Simulation summary

Within r²SCAN+SOC, Cu<sub>3</sub>Mg<sub>4</sub>Zn (P4/mmm) is found to have a volume per atom of 15.7 Å³ per atom.
Within r²SCAN+rVV10, Sc3Ru2Ir (P4/mmm) (on the lattice of Sc3Ru2Ni) is found to have an electronic density of states near the Fermi level (within about 0.2 eV) of 0.497 states/eV per atom.
Co<sub>2</sub>P<sub>2</sub>Zr (P-3m1) (external pressure of 1.5 GPa) was studied in mBEEF, where its volume per atom equals 13.6 Å³ per atom.
ordered Mg<sub>0.75</sub>Zn<sub>0.25</sub>S (I-42m) was studied in DSH, where its calculated smallest direct gap equals 5.098 eV.
Within vdW-DF2, Cd<sub>2</sub>O<sub>8</sub>Sn<sub>3</sub> (C2/m) is found to have an E<sub>form</sub> of -1.53 eV/atom.
Within DFT (PBEsol), ordered LaRuGe<sub>0.5</sub>Si<sub>0.5</sub> (P4mm) is found to have an electronic density of states near the Fermi level (within about 0.2 eV) of 0.755 states/eV per atom, a Voigt–Reuss–Hill shear modulus of 39.68 GPa, an isotropic Young's modulus in the Voigt–Reuss–Hill (VRH) scheme of 102.0 GPa, a single-crystal elastic constant C11 of 180.8 GPa, a single-crystal elastic constant C12 of 76.69 GPa and a single-crystal elastic constant C13 of 40.81 GPa.
anatase titanium dioxide (I4<sub>1</sub>/amd) (+2% (100) biaxial strain, out-of-plane dimension fixed) was studied in hybrid DFT (HSE06), where its calculated smallest direct gap equals 3.864 eV. As measured, unstrained TiO2 (anatase, I41/amd) has a smallest direct gap of 3.5 eV.
Within MACE-MPA-0 (machine-learned potential), LiSe<sub>2</sub>Zr (P-3m1) (+0.75% [0001] uniaxial strain) (remark: without LO-TO splitting) is found to have an ω<sub>max</sub>(Γ) of 297 cm⁻¹.
Within SCAN+rVV10, Na2ScO6Cl (R-3) is found to have an E<sub>form</sub> of -1.30 eV/atom.
Cu3Au-type CdPt<sub>3</sub> was studied in DFT-LDA (remark: doubtful), where its ⟨v<sub>F</sub>⟩ equals 3.915 10⁵ m/s.
Within r²SCAN+D3(BJ)-ATM, Ba3HfTi2O9 (P-3m1) is found to have an average electronic part of the relative permittivity of 5.342, a long-wavelength refractive index n<sub>∞</sub> averaged over polarisation directions of 2.311 and an optical birefringence (extraordinary minus ordinary) of -0.007.
Within DFT (PBEsol), TiMoP (Pmmn) is found to have a crystallographic density D<sub>x</sub> of 6.726 g/cm³, a mean nearest-neighbor separation of 2.470 Å, an a of 3.283 Å, a lattice parameter b of 3.938 Å, a length of lattice vector c of 6.674 Å and a Mo-site bond length averaged over the 8 nearest neighbours of 2.585 Å.
LaAgPb (P63mc) was studied in hybrid DFT (HSE06), where its lowest ω<sub>opt</sub>(Γ) (< 0 if imaginary) equals 65.62 cm⁻¹.
bismuth tantalate (Pnc2) was studied in DFT (r2SCAN), where its volume per atom equals 13.7 Å³ per atom. As measured, BiTaO4 (Pnna) has a volume of 13.72 Å³/atom (diffraction).
Mo<sub>4</sub>Ru<sub>3</sub>W (I4/mmm) was studied in DFT (r2SCAN), where its E<sub>form</sub> equals 0.25 eV/atom.
Ag<sub>2</sub>Cu<sub>3</sub>Ni (P-3m1) (-1% [0001] uniaxial strain) was studied in hybrid DFT (HSE06) (remark: without LO-TO splitting), where its ω<sub>max</sub>(Γ) equals 259 cm⁻¹.